Q: What does r2SCAN meta-GGA give for Fe2RhCu (Cmmm)?
A: The imaginary part of the interband dielectric function at 0.5 eV is 38, the imaginary part of the interband dielectric function at 0.75 eV is 30, the imaginary part of the interband dielectric function at 1 eV is 33, the imaginary part of the interband dielectric function at 1.25 eV is 30, the imaginary part of the interband dielectric function at 1.5 eV is 28 and the imaginary part of the interband dielectric function at 2 eV is 25.

As measured, Li2CO3 (C2/c) has an optical gap of 7.5 eV (roughly, between 7.1 and 7.6 eV by the onset's assumed shape, at 295 K, by reflection electron energy loss spectroscopy).
Task: estimate the r2SCAN meta-GGA result for high-pressure hexagonal dilithium carbonate.
Answer: r2SCAN band gap before spin-orbit correction 4.46 eV

Task: estimate the r2SCAN meta-GGA result for Pt4CaAs6 (C2/c).
Answer: calculated min. direct gap (incl. SOC) 0.34 eV

Task: estimate the r2SCAN meta-GGA result for Ga2InSc6 (Immm).
Answer: Sc 3d electron count per atom (filled states) 1.8, Sc 3d-band center vs. EF (occupied states) -1.26 eV, In 5s electron count per atom (filled states) 1.2, In 5s-band center vs. EF (occupied states) -5.94 eV, In 5p electron count per atom (filled states) 2.9 and In 5p-band center vs. EF (occupied states) -2.05 eV

Q: What does r2SCAN meta-GGA give for Ru7Ti4Sb6 (Im-3m)?
A: The average Bader charge of Ti is 1.44 e, the average Bader charge of Ru is -0.70 e and the average Bader charge of Sb is -0.14 e.

Task: estimate the r2SCAN meta-GGA result for MnNbB4 (P6/mmm).
Answer: cell volume per atom 9 Å³ per atom

Task: estimate the r2SCAN meta-GGA result for NiZr6Si2 (P-62m).
Answer: bulk modulus 127 GPa

Task: estimate the r2SCAN meta-GGA result for Pt5Ni6Ge (Immm).
Answer: Fermi-level density of states g(EF) in the presence of SOC 1.10 per eV per atom

Q: What does r2SCAN+rVV10 give for C18H12F4N2S2 (P2_1/c)?
A: The N-site Vzz is -8.40 ×10²¹ V/m², the nitrogen electric field gradient (EFG) asymmetry parameter is 0.07, the size of the N NMR quadrupolar coupling CQ is 4.15 MHz, the frequency of the uppermost N NQR line is 3.18 MHz, the S-site Vzz is 15.8 ×10²¹ V/m² and the sulfur electric field gradient (EFG) asymmetry parameter is 0.49.

Q: What does r2SCAN meta-GGA give for IrTeSe2 (P1)?
A: The 11 component of the elastic stiffness tensor in Voigt notation is 76.5 GPa, the 12 component of the elastic stiffness tensor in Voigt notation is 23.6 GPa, the 13 component of the elastic stiffness tensor in Voigt notation is 32.0 GPa, the 22 component of the elastic stiffness tensor in Voigt notation is 154 GPa, the 23 component of the elastic stiffness tensor in Voigt notation is 32.9 GPa and the 33 component of the elastic stiffness tensor in Voigt notation is 114 GPa.

Q: What does r2SCAN+rVV10 give for Bi2SnIn2Ca (Pmc2_1)?
A: The mean Bader basin volume V_Bader of Ca is 15.7 Å3, the mean Bader basin volume V_Bader of In is 27.7 Å3, the mean Bader basin volume V_Bader of Sn is 34.2 Å3 and the mean Bader basin volume V_Bader of Bi is 37.5 Å3.

Task: estimate the HSE06 hybrid DFT result for caesium hydrogen sulfate (P2_1/m).
Answer: calculated energy gap 7.6 eV

Q: What does r2SCAN meta-GGA give for Ag2MgLa3 (P4/mmm)?
A: The imaginary part of the interband dielectric function at 0.5 eV is 61, the imaginary part of the interband dielectric function at 0.75 eV is 35, the imaginary part of the interband dielectric function at 1 eV is 25, the imaginary part of the interband dielectric function at 1.25 eV is 25, the imaginary part of the interband dielectric function at 1.5 eV is 23 and the imaginary part of the interband dielectric function at 2 eV is 13.

Q: What does r2SCAN+rVV10 give for C18H10Ca2CuO14 (P-1)?
A: The size of the Cu NMR quadrupolar coupling CQ is 42.5 MHz and the frequency of the uppermost Cu NQR line is 21.3 MHz.

Q: What does r2SCAN meta-GGA give for TiYGe (P4/nmm)?
A: The unscreened Drude plasma energy is 2.79 eV, the lowest principal unscreened plasma frequency is 1.72 eV, the ħω of the lowest plasmon is 15.46 eV, the solar-weighted absorptance of an optically thick sample is 53 %, the visible light transmittance of a 10 nm film is 26 % and the width of the energy range where the principal components of Re ε differ in sign is 0.00 eV.

Task: estimate the r2SCAN meta-GGA result for RhCoFe2 (P4/mmm) (remark: metallic, and in good metals electrons carry most of the heat).
Answer: B/G 2.15, longitudinal elastic wave velocity (vl) 6.00 km/s, shear sound velocity 3.21 km/s, mean sound speed 3.59 km/s, Debye temperature TD 461 K and minimum lattice contribution to the thermal conductivity 1.3 W/m·K

Task: estimate the r2SCAN meta-GGA result for Pt8Pd2Co (C2/m).
Answer: magnitude of the spin contribution to the cobalt magnetic moment in the presence of SOC 2.30 Bohr magnetons, magnitude of the spin contribution to the palladium magnetic moment in the presence of SOC 0.15 Bohr magnetons, magnitude of the spin contribution to the platinum magnetic moment in the presence of SOC 0.20 Bohr magnetons and total spin moment (SOC included) 4.08 μB per formula unit

Experiment gives Mg2SiO4 (Pnma) a volume of 10.37 Å³/atom (diffraction).
Task: estimate the r2SCAN meta-GGA result for dimagnesium silicate (Fddd).
Answer: cell volume per atom 10 Å³ per atom

Q: What does r2SCAN meta-GGA give for RuNb6Ta (I4/mmm)?
A: The Fermi-level density of states g(EF) in the presence of SOC is 0.80 per eV per atom and the SOC-corrected cohesive energy is 6.59 eV atom⁻¹.

Q: What does r2SCAN+rVV10 give for Y4SbAs2Se (P2/m)?
A: The bulk modulus is 79 GPa.

Q: What does r2SCAN+U give for CrZn2SbO6 (P2_1/m)?
A: The E_hull is 93 meV per atom, the density ρ is 6.49 g cm⁻³ and the formation energy with SOC is -1.805 eV atom⁻¹.

Task: estimate the r2SCAN meta-GGA result for Pt2W (I4/mmm).
Answer: worst-axis resistivity scaling figure of merit ρ0 × λ 15.0 ×10⁻¹⁶ Ω m²

Q: What does r2SCAN+U give for Ba2CoMoO6 (Fm-3m)?
A: The electron effective mass m* is 3.10 mₑ.

Q: What does r2SCAN meta-GGA give for β-dimagnesium diphosphate (C2/m)?
A: The B/G is 1.85, the longitudinal elastic wave velocity (vl) is 8.43 km/s, the shear sound velocity is 4.72 km/s, the mean sound speed is 5.26 km/s, the Debye temperature TD is 711 K and the minimum lattice contribution to the thermal conductivity is 2.1 W/m·K.